Simulation summary

Compound & Space group & Case & Functional & Result & experiment \\
\hline
Pt$_4$NbS$_6$Se$_4$ & P3m1, #156 & uniaxial strain ∥ [11$\bar{2}$0]: +0.8% & r2SCAN+rVV10 & lattice constant a 3.582 Å; unit-cell parameter c 27.16 Å; theoretical density 7.564 g/cc; avg. NN distance r$_{NN}$ 2.451 Å; min. S–1NN distance 2.394 Å; longest S–neighbour distance in the first coordination sphere 2.512 Å & - \\
AlGaFe & Pmmm, #47 & - & DFT (PBEsol) & lattice constant a 2.660 Å; cell length b 4.039 Å; unit-cell parameter c 4.080 Å; theoretical density 5.778 g/cc; avg. NN distance r$_{NN}$ 2.424 Å & - \\
C$_4$H$_6$N$_2$O$_4$ & P$\bar{1}$, #2 & 2 GPa & r2SCAN+D3(BJ) & lattice constant a 5.278 Å; cell length b 6.891 Å; unit-cell parameter c 7.873 Å; theoretical density 1.902 g/cc; avg. NN distance r$_{NN}$ 1.130 Å; min. C–1NN distance 1.082 Å & C4H6N2O4 (P-1): a = 5.503, b = 7.058, c = 8.272 Å (single crystal, 150 K, single-crystal X-ray diffraction, on the paper's own axes) \\
chalcopyrite silver indium telluride & - & 3 GPa & HSE06 hybrid DFT & lattice constant a 6.390 Å; unit-cell parameter c 12.56 Å; theoretical density 6.189 g/cc; avg. NN distance r$_{NN}$ 2.745 Å; min. Ag–1NN distance 2.739 Å; longest Ag–neighbour distance in the first coordination sphere 2.739 Å & AgInTe2 (chalcopyrite, I-42d) at ambient pressure: a = 6.419, c = 12.59 Å, density 6.12 g/cm³ (X-ray) \\
Al$_2$CrNb$_3$C$_2$ & P3m1, #156 & - & r2SCAN meta-GGA & lattice constant a 3.053 Å; unit-cell parameter c 13.55 Å; theoretical density 6.204 g/cc; avg. NN distance r$_{NN}$ 2.278 Å & - \\
Cr$_2$Sc$_2$CSi$_2$ & C2/m, #12 & 12 GPa & r2SCAN meta-GGA & lattice constant a 10.10 Å; cell length b 3.401 Å; unit-cell parameter c 6.545 Å; theoretical density 4.679 g/cc; avg. NN distance r$_{NN}$ 2.118 Å; min. Cr–1NN distance 1.849 Å & - \\
Ca$_3$SeO$_6$ & R$\bar{3}$, #148 & - & r2SCAN meta-GGA & lattice constant a 5.658 Å; unit-cell parameter c 13.27 Å; theoretical density 3.999 g/cc; avg. NN distance r$_{NN}$ 1.962 Å & - \\
W2SeTe3 & Pm & +1.5% biaxial strain in the (001) plane & r2SCAN+D3(BJ) & lattice constant a 6.351 Å; cell length b 3.482 Å; unit-cell parameter c 6.942 Å; theoretical density 8.974 g/cc; avg. NN distance r$_{NN}$ 2.658 Å; min. W–1NN distance 2.520 Å & - \\
Pu$_5$Si$_3$ & I4/mcm, #140 & - & DFT (PBEsol) & lattice constant a 11.33 Å; theoretical density 12.85 g/cc; avg. NN distance r$_{NN}$ 2.852 Å & a = 11.409, c = 5.448 Å (diffraction), density 11.982 g/cm³ (X-ray) \\
Ga$_3$NAs$_2$ & I$\bar{4}$m2, #119 & biaxial ε$_∥$ = +0.8%, (001) plane & r2SCAN meta-GGA & lattice constant a 3.785 Å; unit-cell parameter c 15.55 Å; theoretical density 5.560 g/cc; avg. NN distance r$_{NN}$ 2.255 Å; min. As–1NN distance 2.396 Å; longest As–neighbour distance in the first coordination sphere 2.400 Å & - \\
rhombohedral tungsten disulfide & - & - & HSE06+D3 & lattice constant a 3.144 Å; unit-cell parameter c 18.93 Å; theoretical density 7.622 g/cc; avg. NN distance r$_{NN}$ 2.391 Å; min. S–1NN distance 2.391 Å; longest S–neighbour distance in the first coordination sphere 2.391 Å & a = 3.162, c = 18.5 Å (rhombohedral), density 7.73 g/cm³ (3R) \\
InBPSb & P3m1 & -1.2% uniaxial strain along [1-100] & r2SCAN meta-GGA & lattice constant a 3.871 Å; unit-cell parameter c 6.636 Å; theoretical density 5.328 g/cc; avg. NN distance r$_{NN}$ 2.201 Å; min. Sb–1NN distance 2.359 Å; longest Sb–neighbour distance in the first coordination sphere 2.377 Å & - \\